DFT results

MgTe(110) surface (F-43m), 11.5 Å film | GGA-PBE | surface formation energy 0.3 J/m^2
Pt(110) surface, 8.4 Å film | GGA-PBE | surface formation energy 1.9 J/m^2; vs experiment: Pt (Fm-3m): mean surface energy = 2.49 J/m² (by extrapolating the liquid's surface tension to 0 K)